First-principles data

Q: What does PBEsol give for a (100) film of LaIrSn3 (ca. 10 Å thick, in the ordered crystal's own setting)?
A: The electronic DOS in a window of about ±0.2 eV centered on the Fermi energy is 0.465 states/eV per atom.

Task: estimate the r²SCAN result for Ta substituting for Nb (site 1 of 3) in Nb5WC2N4 (Imm2) (1 in 10).
Answer: ΔE_sub -0.02 eV

Q: What does r2SCAN+rVV10 give for the (10-10) surface of delta-Pd2Al3 (P-3m1) (10.9 Å film)?
A: The γ_surf is 2.15 J/m².

Task: estimate the HSE06 result for a (11-20)-oriented trigonal CuZnTe2 surface (P3m1, #156) (8.3 Å slab).
Answer: calculated energy band gap 0.00 eV

Task: estimate the PBEsol result for a (10-10)-oriented hexagonal MgCu2 surface (P6_3/mmc, #194) (4.3 Å slab).
Answer: γ_surf 1.33 J/m²

Task: estimate the r²SCAN result for Y2Ga6As3N5 (Amm2) (remark: doubtful: the cell and its end members may not have kept one structure).
Answer: mixing energy relative to YGa3N4 and YGa3As4 in the Pmm2 structure 112.7 meV/atom

Q: What does PBEsol give for monoclinic ZrTiN (C2/m, #12)?
A: The cell volume per atom is 14.0 A^3/atom.

Q: What does optB88-vdW give for a (100)-oriented tetragonal BaMg2AgGa surface (I4mm, #107) (9.3 Å slab)?
A: The vacuum work function is 3.33 eV.

Q: What does PBEsol give for monoclinic La4Ir4Zn3Pd (P2/m, #10)?
A: The cell volume per atom is 18.6 A^3/atom.

Task: estimate the v2-sregTM result for a (010)-oriented orthorhombic NiCu5Al6 surface (Cmmm, #65) (6.2 Å slab).
Answer: vacuum work function 4.70 eV

Q: What does HSE06 give for a (0001)-oriented rhombohedral Mg4NiCu2 surface (R-3m, #166) (21.0 Å slab)?
A: The vacuum work function is 3.39 eV.

Task: estimate the HSE06 result for monoclinic TaV3CrRh (Pm, #6).
Answer: calculated energy band gap 0.00 eV

Task: estimate the HSE06 result for a sulfur substitutional on oxygen (S_O) (next to 4 Al) in calcium titanate-type MgAl2O4 (x_S = 2.5%).
Answer: a-axis length 2.807 Å, cell length b 9.276 Å, unit-cell parameter c 9.382 Å, average nearest-neighbor distance at the 4-coordinate dopant site 2.200 Å and ΔV_atom/V_atom 2.786 %

Q: What does MS-PBEl give for the (100) surface of BaPdSi3 (I4mm) (6.6 Å film)?
A: The vacuum work function is 3.41 eV.

Task: estimate the r²SCAN result for orthorhombic Li2ZrO3 (Cmmm, #65).
Answer: calculated E_g^dir 4.683 eV
In experiments on Li2ZrO3 (C2/c), the smallest direct gap is 5.5 eV (powder, UV-vis diffuse reflectance).

Task: estimate the r2SCAN+SOC result for a neutral silver antisite on the gold site (Ag_Au) (site 1 of 2) in tetragonal Ba8Au5Ag (I-4, #82) (28-atom supercell, referenced to the pure elements) (remark: doubtful: it includes the strain energy of another functional's geometry).
Answer: energy of formation 1.17 eV

Q: What does PBEsol give for a zinc substitutional on aluminum (Zn_Al) (next to 8 Al, 2 Nb, 1 Ta and 1 W) in orthorhombic TaNbWAl9 (Fmm2, #42) (1-in-27 replacement)?
A: The electronic DOS in a window of about ±0.4 eV centered on the Fermi energy is 0.282 states/eV per atom.

Task: estimate the HLE16 result for a chlorine substitutional on selenium (Cl_Se) (site 3 of 7) in trigonal In2Ga6Se7S (P3m1, #156) (1-in-21 replacement) (remark: doubtful: the moment doesn't fit the electron count, so bands are partly filled on this k-mesh).
Answer: total spin magnetic moment of the cell 0.880 μB and maximum site-projected spin moment 0.101 μB

Task: estimate the optB86b-vdW result for Cu substituting for Cd in CdO (Fm-3m) (1 in 16) (remark: doubtful: it includes the strain energy of another functional's geometry).
Answer: ΔE_sub 1.89 eV

Q: What does HISS give for monoclinic Zr3Nb2CN4 (Cm, #8)?
A: The electronic DOS in a window of about ±0.4 eV centered on the Fermi energy is 0.283 states/eV per atom.

Task: estimate the PBEsol result for a (10-10) film of Y3PdAl3Si2 (≈12-Å-thick layer with the outermost Y substituted by La, indices in the ordered crystal's lattice basis).
Answer: vacuum work function 2.34 eV

Q: What does r2SCAN+rVV10 give for a lead substitutional on germanium (Pb_Ge) (next to 1 Ge and 4 Rh) in orthorhombic Y2IrRh3Ge4 (C222, #21) (1-in-12 replacement)?
A: The electronic DOS in a window of about ±0.4 eV centered on the Fermi energy is 0.425 states/eV per atom.

Q: What does PBEsol give for a neutral Co vacancy (site 2 of 2) in BaCoO3 (R-3m) (30-atom cell, from the pure elements)?
A: The energy of formation is 4.12 eV.

Task: estimate the r2SCAN+SOC result for a (100)-oriented tetragonal Mg8Bi surface (I4/mmm, #139) (19.4 Å slab) (remark: doubtful: it includes the strain energy of another functional's geometry).
Answer: γ_surf 0.74 J/m²